Within r²SCAN, Ba2Ta15O32 [R-3] is found to have a hyperbolic bandwidth of 0.00 eV, a C* of 5, a CIELAB L* of 57, an a* (redness/greenness) of 0.00, a color coordinate b* of 5 and a minimum plasma frequency over polarization directions of 0.62 eV.

Within HSE, SrSc2O4 [Cmcm] (temperature: 300) is found to have a lattice contribution to the thermal conductivity at 300 K, maximum over all directions (Boltzmann transport, HSE06) of 10.72 W m⁻¹ K⁻¹, an isotopically pure mean κL at 300 K (HSE06, BTE) of 8.31 W m⁻¹ K⁻¹, a four-phonon scattering fraction for heat-carrying phonons at 300 K (BTE, HSE06) of 6.6 %, a Λ at κ_cum/κL = 0.5 (HSE06 phonon BTE, 300 K) of 29.0 nm, an a-axis lattice thermal conductivity at 300 K (BTE, HSE06) of 10.72 W m⁻¹ K⁻¹ and a lattice contribution to the thermal conductivity along b at 300 K (Boltzmann transport, HSE06 hybrid functional) of 6.65 W m⁻¹ K⁻¹.

Within r²SCAN, Nd3GdAl4O12 [Pm] (remark: 4f moments left out; the magnetic order is undecided) is found to have a magnetization M of 0.35 μ_B/atom.

Within r²SCAN+rVV10, ZnGeBiAs [I212121] is found to have a shear modulus G of 29 GPa and a Young's modulus E of 73 GPa.

IrTe6I3 [R-3c] was studied in r²SCAN's bands fitted to HSE06's (with spin-orbit coupling), where its energy gap Eg of the band structure used, at the HSE06+SOC level equals 1.16 eV.

W3B2(061) [Cmmm] was studied in r²SCAN, where its work function Φ equals 4.88 eV.

Ca5Au2(11-1) [C2/c] was studied in r²SCAN, where its surface energy σ equals 0.62 J/m^2.

chalcopyrite CdSiAs2 was studied in Boltzmann equation in r²SCAN+rVV10, where its fraction of the phonon thermal conductivity carried by interband tunneling at 300 K (r2SCAN BTE) equals 1.55 %, its κph anisotropy ratio (max/min, 300 K, r2SCAN-BTE) equals 1.12, its worst-direction phonon thermal conductivity kph at 300 K (Boltzmann transport, r2SCAN) equals 6.83 W m⁻¹ K⁻¹, its average relative linewidth ⟨Γ/ω⟩ at 300 K from the r2SCAN phonon Boltzmann equation equals 1.01 % and its r2SCAN BTE lattice thermal conductivity at 300 K, averaged over x, y and z equals 7.40 W m⁻¹ K⁻¹.

Gd3Ga5O12 garnet was studied in HSE, where its calculated minimum direct band gap equals 5.17 eV and its calculated band-gap energy (incl. SOC) equals 5.14 eV. In the lab, Gd3Ga5O12 (Ia-3d) shows a band gap of 5.66 eV (single crystal, spectroscopic ellipsometry and transmittance) and a band gap of 5.7 eV (garnet, 298 K).

Within Boltzmann equation in r²SCAN, Mn3Si2Se6 [P-31c] (remark: without scattering by spins) is found to have a κph anisotropy ratio (max/min, 300 K, r2SCAN-BTE) of 1.62, a worst-direction phonon thermal conductivity kph at 300 K (Boltzmann transport, r2SCAN) of 1.20 W m⁻¹ K⁻¹ and a r2SCAN BTE lattice thermal conductivity at 300 K, averaged over x, y and z of 1.70 W m⁻¹ K⁻¹.

Bi24O33(AsO4)2 [P222] was studied in r²SCAN (remark: without LO-TO splitting), where its highest optical phonon frequency at Γ equals 782 cm⁻¹.

Sc3Se4 [Cmmm] was studied in GGA-PBEsol, where its phonon-limited electrical resistivity at 300 K in the lowest-resistivity direction equals 24.19 micro-ohm cm, its resistivity anisotropy ρ_max/ρ_min equals 1.08, its phonon-limited electrical resistivity at 77 K from the Ziman formula equals 3.14 micro-ohm cm, its phonon-limited TCR at 300 K equals 0.375 % per K, its Drude scattering time τ at 300 K equals 15.4 fs and its unscreened plasma energy ħω_p calculated with the PBEsol functional equals 3.57 eV.

Within strained cells' levels (r²SCAN, without spin-orbit coupling), GeSiO3 [R-3] is found to have a deformation potential E_def of the valence band of 2.7 eV.

Within r²SCAN, Nd3ZnO [Cmcm] is found to have a hyperbolic bandwidth of 0.00 eV, a C* of 9, a CIELAB L* of 81, an a* (redness/greenness) of -1, a color coordinate b* of 9 and a minimum plasma frequency over polarization directions of 2.60 eV.

YSi3 [I4/mmm] was studied in r²SCAN, where its ρ(300 K) for 8 nm × 8 nm wire (r2SCAN, SOC-corrected where applicable) equals 47.0 micro-ohm cm, its Drude relaxation time at 300 K (r2SCAN, with any spin-orbit correction) equals 7.0 fs, its Ziman resistivity ρe-ph at T = 77 K (r²SCAN plus SOC correction, if any) equals 5.21 micro-ohm cm, its Drude plasma frequency from r2SCAN, SOC-corrected where applicable equals 4.21 eV, its d ln ρe-ph/dT at T = 300 K (r2SCAN, SOC-corrected where applicable) equals 0.379 % per K and its resistivity anisotropy ρ_max/ρ_min (r2SCAN, with any spin-orbit correction) equals 1.47.

Within r²SCAN+rVV10, the (010) surface of KSnO2 [P-1] is found to have a surface energy σ of 0.28 J/m^2.